Simulation summary

crystal	space group	system	theory	remark	result	experiment
NbRhNi2	P4/mmm	-	rSCAN	-	electronic DOS in a window of about ±0.2 eV centered on the Fermi energy 0.462 states/eV per atom; average vF 2.527 10⁵ m/s	-
Ba3CoN2O	P4/mmm	-	hybrid DFT (HSE06)	-	bulk modulus B0 49 GPa	-
Ti2WPt	Fm-3m, #225	-	DFT-PBEsol	-	E_f -0.5 eV per atom	-
GaAlN2	Cm	+0.75% uniaxial strain along [100]	DD-r2SCANH	-	theoretical E_gap 5.0 eV	-
InB3Sb2As2	Amm2, #38	-	optB88-vdW	-	E_f 0.4 eV per atom	-
Ga5NP4	Imm2	-	GFN1-xTB (tight binding)	-	Debye temperature derived from elastic moduli 384.6 K	-
In4N2PBi	P3m1, #156	-	SCAN	-	electronic DOS in a window of about ±0.2 eV centered on the Fermi energy 0.242 states/eV per atom	-
CdGa2O4	P-42m	-1.2% biaxial strain in the (001) plane	DFT-PBEsol	doubtful: two programs disagree under PBEsol	linear birefringence (e-ray index minus o-ray index) -0.025	-
Ni2In3	P-3m1, #164	under uniaxial strain of +1.6% in the [11-20] direction, other dimensions fixed	mBEEF	-	electronic DOS in a window of about ±0.2 eV centered on the Fermi energy 0.321 states/eV per atom	-
AgLa2Y	P4mm, #99	-	DFT (r2SCAN)	-	theoretical E_gap 0.0 eV	-
In3Ga3Sb2As2P2	Cm, #8	-	hybrid DFT (HSE06)	-	E_f -0.3 eV per atom	-
In4P3Sb	Pmm2	-	hybrid DFT (HSE06)	-	theoretical min. direct gap 0.591 eV; arithmetic mean of the Voigt and Reuss shear moduli 31.83 GPa; VRH-averaged elastic modulus E 81.43 GPa; isotropic Poisson ratio (VRH) 0.279; HV (empirical estimate) 4.806 GPa; longitudinal sound velocity vl (polycrystalline) 4.542 km/s	-
SnSi3	Pmma	-	rSCAN	-	electronic DOS in a window of about ±0.2 eV centered on the Fermi energy 0.088 states/eV per atom	-
stannite Cu2HgGeTe4	-	using the Cu2HgSiTe4 cell parameters	HLE16	-	theoretical E_gap 0.2 eV	-
Cu2HgGeTe2SSe	Cm, #8	under uniaxial strain of +1.2% in the [001] direction	PET-MAD-S 1.6 (machine-learned potential)	-	atomic volume 25 Å³/atom	-
TiSi	P4/mmm, #123	-	OFR2	-	theoretical E_gap 0.0 eV	TiSi (Pnma): band gap 0 eV (metallic, no gap)
ScHfW4	F-43m	-	DFT (r2SCAN)	-	atomic volume 18 Å³/atom	-
Hg7S3SeTe3	R3m, #160	-	Stillinger-Weber (force field)	-	lowest optical-branch frequency at the BZ center (negative for an imaginary mode) 18.01 cm^-1	-
Mn2FeSn	F-43m, #216	-	hybrid DFT (HSE06)	-	net spin moment 2.8 μB/atom	Mn2FeSn (alloy, P63/mmc): saturation moment per atom 1.045 μB (5 K, neutron powder diffraction)
LaAlSi2	P-3m1, #164	-	hybrid DFT (HSE06)	-	atomic volume 22 Å³/atom	volume 21.80 Å³/atom (diffraction)
Sr2Sc	I4/mmm, #139	-	MACE-MPA-0 (machine-learned potential)	-	C44 18.84 GPa; isotropic Poisson ratio (VRH) 0.292; longitudinal sound velocity vl (polycrystalline) 3.427 km/s; transverse sound velocity vt of the polycrystalline aggregate 1.857 km/s; Debye temperature derived from elastic moduli 178.2 K	-
CsRbLi4BiSb	Pmm2	at 8 GPa	evGW@r2SCAN	-	theoretical min. direct gap 2.214 eV	-
Al4PSb3	R3m, #160	-	DFT (LDA)	-	theoretical min. direct gap 0.366 eV	-
ZrHfC2	R3m	-	CHGNet 0.3.0 (machine-learned potential)	-	atomic volume 16 Å³/atom	-